Simulation summary

Al4P3As in I-42m / rSCAN (remark: without LO-TO splitting) / highest phonon wavenumber at q = 0 (without LO–TO splitting): 434 cm^-1
CuPt-ordered In0.5Ga0.5Sb, +2% strain applied along the [11-20] axis / PET-OMat-S (machine-learned potential) / strain-induced change in total energy: 2.160 meV atom⁻¹ / applied uniaxial stress (σ > 0 for tension): 1.035 GPa
ordered AlTe0.25Se0.5S0.25 in P3m1, in the Ga4TeSe2S lattice / PBE+D3 / average electron effective mass: 0.42 m_0
h-BN, +2% (0001) biaxial strain / DFT-LDA / average volume per atom: 9.1 Å^3/atom [measured: unstrained BN (P63/mmc): volume = 9.04 Å³/atom (diffraction)]